Simulation summary

PBEsol run on cubic Os3Ga (space group Fm-3m) finished: V/N = 14.1 A^3/atom
PBEsol run on AlB2-type TaB2 (space group P6/mmm), +1.5% biaxial strain in the (0001) plane finished: V/N = 9.2 A^3/atom; vs measured: unstrained TaB2 (P6/mmm): volume = 8.93 Å³/atom (diffraction)
LDA run on rutile-type silicon dioxide finished: V/N = 7.7 A^3/atom; vs measured: volume = 7.75 Å³/atom (diffraction)
r2SCAN+rVV10 run on rhombohedral BiSbSTe2 (space group R3m) finished: V/N = 30.9 A^3/atom
PBEsol run on hexagonal ScYO3 (space group P63/mmc) finished: V/N = 13.8 A^3/atom
PBE+D3(BJ) run on hexagonal VReS4 (space group P-6m2), biaxially strained by +1.5% in the (0001) plane finished: V/N = 16.6 A^3/atom
GFN1-xTB (tight binding) run on Ga3AlO6 (space group Cm), +1.2% uniaxial strain along [100] finished: V/N = 11.1 A^3/atom
optB88-vdW run on trigonal vanadium disulfide (space group P-3m1) finished: V/N = 17.3 A^3/atom
PET-OMat-S (machine-learned potential) run on orthorhombic Ti2N2O (space group Cmc21), uniaxial strain ∥ [100]: +2% finished: V/N = 16.6 A^3/atom
PBE run on D022 TaNi3 finished: V/N = 12.4 A^3/atom; vs measured: volume = 12.26 Å³/atom (diffraction)
PBE+D3(BJ) run on monoclinic SnPtS4 (space group P2/m) finished: V/N = 20.1 A^3/atom
MACE-MPA-0 (machine-learned potential) run on rhombohedral ScInO3 (space group R32), R32 atomic arrangement with 88% mixed pairs finished: V/N = 12.7 A^3/atom
SevenNet-l3i5 (machine-learned potential) run on rhombohedral GaSc3O6 (space group R3) finished: V/N = 11.5 A^3/atom
EAM (force field) run on AuPd2 (space group P-3m1) finished: V/N = 15.5 A^3/atom
PBEsol run on CsCl-type LaHg (space group Pm-3m) finished: V/N = 28.3 A^3/atom; vs measured: volume = 28.25 Å³/atom (diffraction)
GFN1-xTB (tight binding) run on orthorhombic Co3RuSi8 (space group Cmmm) finished: V/N = 14.4 A^3/atom
r2SCAN run on tetragonal Sr3HfTi2O9 (space group P4/mmm) finished: V/N = 12.6 A^3/atom
PET-MAD-S 1.6 (machine-learned potential) run on PtSnO2 (space group R-3m) finished: V/N = 14.4 A^3/atom
PBE run on monoclinic In5AlAs6 (space group Cm), uniaxial strain ∥ [100]: -1.5% finished: V/N = 28.3 A^3/atom
PBEsol run on rock-salt CsBr (space group Fm-3m) finished: V/N = 46.4 A^3/atom
PET-OMat-S (machine-learned potential) run on cubic sodium phosphide (space group Fm-3m) finished: V/N = 21.4 A^3/atom; vs measured: Na3P (P63/mmc): volume = 23.32 Å³/atom (165 K, diffraction)
MACE-MPA-0 (machine-learned potential) run on cubic Cs2PdI6 (space group Fm-3m), uniaxial strain ∥ [110]: -1% finished: V/N = 44.5 A^3/atom
rigid-ion Morse (force field) run on LiNbO3-type zinc metastannate finished: V/N = 11.0 A^3/atom
SCAN run on nickel finished: V/N = 10.3 A^3/atom; vs measured: volume = 10.94 Å³/atom (diffraction)
rev-vdW-DF2 run on orthorhombic molybdic oxide (space group Cmcm), biaxially strained by -0.8% in the (010) plane finished: V/N = 12.7 A^3/atom; vs measured: unstrained MoO3 (Pnma): volume = 12.69 Å³/atom (diffraction)
PBEsol run on hexagonal Y2AlCoO6 (space group P-6m2) (remark: not the ground state) finished: V/N = 11.7 A^3/atom
vdW-DF run on tetragonal SrCaTa2O6 (space group I-42m), at 12 gigapascals finished: V/N = 12.5 A^3/atom
GFN1-xTB (tight binding) run on orthorhombic Mo3ReS8 (space group Imm2), at 2 gigapascals (remark: doubtful: it relaxed to a cell whose proportions differ from the given one's by over 8%) finished: V/N = 17.1 A^3/atom
PET-OMat-S (machine-learned potential) run on spinel iron thioindate, uniaxial strain ∥ [001]: +2.4% finished: V/N = 21.9 A^3/atom
PET-OMat-S (machine-learned potential) run on trigonal Ti3Ta2Cu5 (space group P3m1) finished: V/N = 15.1 A^3/atom
GFN1-xTB (tight binding) run on Sn2Si3Ge5 (space group Imm2), +1.5% uniaxial strain along [010] finished: V/N = 24.9 A^3/atom
LDA run on orthorhombic TiTaRuCo5 (space group Pmm2) finished: V/N = 11.5 A^3/atom